Relaxed structures from a DFT study of anatase TiO2 (I41/amd) with F on 0.781% of the O sites (4.6×10²⁰ cm⁻³); periodic array of neutral dopants, at the undoped r2SCAN lattice

They can include metastable forms, forms that only their symmetry keeps from distorting, and reference structures, such as a clean host or a free molecule. Many lattices were held, and may come from another functional.

A doped cell (1 F, 127 O and 64 Ti atoms), relaxed in r2SCAN on the undoped crystal's lattice:
192
Lattice="-7.5551 -7.5551 9.58 -7.5551 7.5551 -9.58 7.5551 -7.5551 -9.58" pbc="T T T"
Ti -0.001 -0.944 -17.961
O -0.003 -0.945 -15.975
Ti -1.885 -0.948 -15.559
O -1.902 -2.833 -15.158
O 1.884 -2.833 -15.161
O -1.885 0.944 -15.16
O -1.887 -0.945 -13.578
Ti -1.892 -2.833 -13.166
Ti 1.877 -2.833 -13.178
Ti -1.893 0.945 -13.171
O -3.778 -2.833 -12.761
O -0.002 -2.833 -12.767
O -3.778 0.943 -12.765
O -5.667 -2.833 -11.182
O -1.888 -2.833 -11.182
O 1.889 -2.833 -11.189
O -5.667 0.945 -11.184
O -1.888 0.945 -11.184
O -5.664 4.722 -11.186
Ti -3.778 -6.611 -10.774
Ti -3.778 -2.833 -10.773
Ti -0.001 -2.833 -10.776
Ti -3.778 0.945 -10.774
O -3.778 -4.722 -10.37
O 0.007 -4.724 -10.372
O 3.778 -4.731 -10.376
O -3.778 -0.944 -10.37
O 0.007 -0.942 -10.372
O -3.778 2.833 -10.367
O -7.566 -6.612 -8.788
O -3.778 -6.611 -8.788
O 0.011 -6.612 -8.788
O 3.778 -6.588 -8.774
O -7.554 -2.833 -8.792
O -3.778 -2.833 -8.788
O -0.001 -2.833 -8.792
O -7.566 0.946 -8.788
O -3.778 0.945 -8.788
O -7.553 4.722 -8.789
Ti -3.778 -8.497 -8.381
Ti 0.001 -8.499 -8.381
Ti 3.778 -8.36 -8.354
Ti -7.557 -4.722 -8.385
Ti -3.778 -4.722 -8.385
Ti 0.002 -4.722 -8.385
Ti 3.778 -4.68 -8.371
Ti -7.557 -0.945 -8.385
Ti -3.778 -0.945 -8.385
Ti 0.002 -0.945 -8.385
Ti -7.556 2.833 -8.381
Ti -3.778 2.831 -8.381
O -5.668 -8.497 -7.974
O -1.887 -8.497 -7.974
O 1.898 -8.517 -7.978
O 5.657 -8.517 -7.978
O -5.668 -4.725 -7.979
O -1.887 -4.725 -7.979
O 1.892 -4.714 -7.977
O -5.668 -0.941 -7.979
O -1.887 -0.941 -7.979
O -5.668 2.831 -7.974
O -3.778 -8.501 -6.393
O 0.003 -8.5 -6.395
O 3.778 -8.474 -6.386
O -7.556 -4.723 -6.397
O -3.778 -4.72 -6.396
O 0.001 -4.723 -6.397
O 3.778 -4.717 -6.397
O -7.556 -0.944 -6.397
O -3.778 -0.946 -6.396
O 0.001 -0.944 -6.397
O -7.559 2.834 -6.395
O -3.778 2.835 -6.393
Ti -5.665 -8.5 -5.989
Ti -1.89 -8.5 -5.989
Ti 1.885 -8.503 -5.979
Ti -9.439 -4.725 -5.985
Ti -5.665 -4.725 -5.996
Ti -1.89 -4.725 -5.996
Ti 1.884 -4.725 -5.985
Ti -9.439 -0.942 -5.985
Ti -5.665 -0.941 -5.996
Ti -1.89 -0.941 -5.996
Ti -9.44 2.837 -5.979
Ti -5.665 2.834 -5.989
O -1.884 -10.388 -5.582
O 1.902 -10.388 -5.578
O -5.667 -6.61 -5.581
O -1.888 -6.61 -5.581
O 1.885 -6.611 -5.58
O -9.445 -2.833 -5.58
O -5.673 -2.833 -5.584
O -1.882 -2.833 -5.584
O 1.89 -2.833 -5.58
O -9.44 0.944 -5.58
O -5.667 0.944 -5.581
O -1.888 0.944 -5.581
O -5.664 -8.497 -3.999
O -1.892 -8.497 -3.999
O 1.887 -8.5 -3.998
O -9.446 -4.723 -3.999
O -5.666 -4.72 -4.003
O -1.889 -4.72 -4.003
O 1.891 -4.723 -3.999
O -9.446 -0.944 -3.999
O -5.666 -0.947 -4.003
O -1.889 -0.947 -4.003
O -9.442 2.834 -3.998
O -5.664 2.831 -3.999
Ti -1.877 -10.388 -3.598
Ti 1.892 -10.388 -3.586
Ti -5.681 -6.609 -3.599
Ti -1.875 -6.609 -3.599
Ti 1.893 -6.61 -3.591
Ti -9.459 -2.833 -3.599
Ti -5.714 -2.833 -3.611
Ti -1.841 -2.833 -3.611
Ti 1.903 -2.833 -3.599
Ti -9.448 0.944 -3.591
Ti -5.681 0.942 -3.599
Ti -1.875 0.943 -3.599
O -3.778 -10.388 -3.192
O 0.002 -10.388 -3.187
O -7.555 -6.61 -3.185
O -3.778 -6.602 -3.179
O 0 -6.61 -3.185
O -11.333 -2.833 -3.186
O -7.563 -2.833 -3.192
O -3.778 -2.833 -3.184
O 0.008 -2.833 -3.192
O -11.333 0.946 -3.185
O -7.555 0.944 -3.185
O -3.778 0.935 -3.179
O -1.889 -10.388 -1.609
O -5.664 -6.589 -1.603
O -1.892 -6.589 -1.603
O -9.446 -2.833 -1.606
O -5.673 -2.833 -1.608
O -1.882 -2.833 -1.608
O -13.222 0.943 -1.604
O -9.443 0.943 -1.604
O -5.664 0.923 -1.603
O -1.892 0.923 -1.603
Ti -3.778 -2.833 -1.314
Ti -3.778 -10.388 -1.235
Ti 0.001 -10.388 -1.196
Ti -7.557 -6.608 -1.194
Ti -3.778 -6.614 -1.233
Ti 0.002 -6.609 -1.194
Ti -11.333 -2.833 -1.185
Ti -7.566 -2.833 -1.189
Ti 0.011 -2.833 -1.189
Ti -7.557 0.942 -1.194
Ti -3.778 0.947 -1.233
O -0.007 -12.279 -0.792
O -3.778 -8.49 -0.796
O -0.007 -8.497 -0.792
O -7.56 -4.72 -0.788
O 0.005 -4.72 -0.788
O -11.333 -0.944 -0.787
O -7.56 -0.946 -0.788
O 0.005 -0.946 -0.788
O -3.778 -4.679 -0.731
O -3.778 -0.987 -0.731
O -3.778 -10.388 0.778
O -7.544 -6.609 0.792
O -3.778 -6.633 0.806
O -11.333 -2.833 0.794
O -7.557 -2.833 0.791
F -3.778 -2.833 0.896
Ti -3.778 -8.541 1.209
Ti -3.778 -4.861 1.226
Ti -7.554 -4.722 1.199
O -1.892 -12.269 1.603
O -5.663 -8.507 1.603
O -1.892 -8.507 1.603
O -9.442 -4.724 1.606
O -5.657 -4.705 1.602
O -1.898 -4.705 1.602
O -3.778 -8.504 3.183
O -7.552 -4.721 3.185
O -3.778 -4.748 3.194
Ti -5.671 -8.497 3.595
Ti -9.445 -4.721 3.591
Ti -5.67 -4.718 3.601
O -5.67 -6.611 4
O -5.664 -8.499 5.581
O -9.447 -4.724 5.581
O -5.668 -4.721 5.582
Ti -5.662 -6.611 5.989
O -7.556 -6.611 6.395
Ti -7.553 -6.613 8.386
